At the MS2 level, 3R-TaS2 shows a density of states within about 0.2 eV of the Fermi energy of 0.773 states/eV per atom and a mean magnitude of the group velocity on the Fermi surface of 2.597 10⁵ m/s.
At the PBE level, MgCd2Ag3 (P-3m1) shows an E_form of -0.13 eV atom⁻¹.
At the PBEsol level, the (001) face of orthorhombic BaH2 (11.6 Å slab) shows a surface formation energy of 0.51 J/m^2.
According to LDA, the (100) face of In2GaTe3 (Immm) (8.7 Å slab) has a vacuum work function of 4.79 eV.
At the HSE06 level, a neutral V_Fe center in Fe2Se3O9 (P6_3/m) (calculated in a cell of 28 atoms) (remark: not the ground state) shows a calculated HOMO-LUMO gap of 1.189 eV, a total spin moment per cell of 10 Bohr magnetons and a max. atomic spin moment ms of 4.197 Bohr magnetons.
At the PBE level, a Hg_Al center (site 3 of 3) in GaAl3O6 (R3) (1 in every 12 substituted) shows a lattice constant a of 4.946 Å, a cell parameter along the c axis of 13.39 Å, a doped-site bond distance d_avg, averaged over the 6 nearest neighbours of 2.233 Å and a volumetric strain based on volume per atom of 4.216 %.
According to r2SCAN, the (010) face of Au2O3 (Fdd2) (6.4 Å slab) has a surface formation energy of 1.40 J/m^2.
At the r2SCAN+D3(BJ) level, a freestanding sheet of WSeTe (P-3m1) (1L nanosheet) (remark: doubtful) shows an IP of 5.49 eV.
In the lab, LiErO2 (I41/amd) shows a volume of 12.53 Å³/atom (diffraction). At the rigid-ion Morse (force field) level, tetragonal LiErO2 (remark: doubtful: it relaxed to a cell whose proportions differ from the given one's by over 8%) shows a volume of 11.7 Å3/atom.
At the PBEsol level, the (11-20) face of SnGeSb2 (R3m) (4.8 Å slab) shows a surface formation energy of 0.32 J/m^2.
According to PBEsol, Al2In2PAs3 (Amm2) has a vt (polycrystal) of 2.723 km/s and a Debye temperature ΘD from the average sound velocity of 310.4 K.
According to PBEsol, the (11-20) face of SnHfGe2 (R3m) (13.0 Å slab) (remark: doubtful: the cells may differ in a second way, such as a distortion that only some of them made, so their differences needn't come from the stated change) has a vacuum work function of 4.58 eV.